First-principles data

crystal  symmetry  system  experiment  theory  average volume per atom [A^3/atom]
C7H6ClN3O4S2  P1, no. 1  under biaxial strain of +0.5% in the (001) plane  unstrained C7H6ClN3O4S2 (P1): volume 11.34 Å³/atom (130 K, diffraction)  PET-OMAD-S+D3(BJ) (machine-learned potential)  11
carbon dioxide (CO2)  Pa-3, no. 205  at a pressure of 1.5 GPa  CO2 (Pa-3) at ambient pressure: volume 14.82 Å³/atom (150 K, diffraction)  r2SCAN+D3(BJ)  13
Fe2Ni5Pd5  Pmm2  Pmm2 order with 38% unlike pairs  -  PET-OMat-S (machine-learned potential)  13
Ta2Mn3Al  Cmmm, no. 65  -  -  PBEsol  13
SnSe  F-43m  -  SnSe (Fm-3m): volume 27.27 Å³/atom (diffraction)  rev-vdW-DF2  38
Ni2Au3CuSn6  P-31m, no. 162  under biaxial strain of +0.5% in the (0001) plane  -  MACE-MPA-0 (machine-learned potential)  21
carbon diselenide (CSe2)  R-3c, no. 167  at a pressure of 1 GPa  -  LDA  24
Sr4PBiS  I4mm, no. 107  at a pressure of 3 GPa  -  PBEsol  32
Be3CdS4  P-43m  -  -  r2SCAN  17
WMoSSe3  Pm, no. 6  uniaxial strain ε = +0.8% along [010]  -  MACE-MPA-0+D3(BJ) (machine-learned potential)  20
Zr2V2C3  R3m, no. 160  -  -  r2SCAN  12
Cu2CdSnS2Se2  P1  -  -  PET-MAD-S 1.6 (machine-learned potential)  23